compound; symmetry; system; functional; V/N [Å^3/atom]; measured
GeBi4Te7; P-3m1; at 2 GPa; rVV10; 33.1; -
BiNbO4; Cmmm; -; GGA-PBEsol; 14.0; BiNbO4 (P-1): volume 13.55 Å³/atom (diffraction)
SnMg4N4; P-43m; -; GGA-PBE; 13.8; -
Co4Fe3; R-3m; -; PET-OMat-S (machine-learned potential); 11.2; -
sodium ferrate(VI); Cmcm; -0.8% biaxial strain in the (001) plane; PET-OMat-S (machine-learned potential); 14.0; -
Sc3La4LuSi4; C2/m; -; PET-OMAD-S (machine-learned potential); 24.6; -
Ti3ZrS8; C222; -1% biaxial strain in the (001) plane; r²SCAN; 20.8; -
CoFe; Imma; -; GGA-PBEsol; 10.9; CoFe (Pm-3m): volume 11.66 Å³/atom (diffraction)